First-principles data

[optB88-vdW] tetragonal Ta5Si3: ΔH_f = -0.52 eV per atom [lab value: formation enthalpy = -76 kcal/mol (298 K)]
[MS2] 1T-TiS2 in P-3m1: atomic volume = 20.6 Å³/atom [lab value: volume = 18.96 Å³/atom (diffraction)]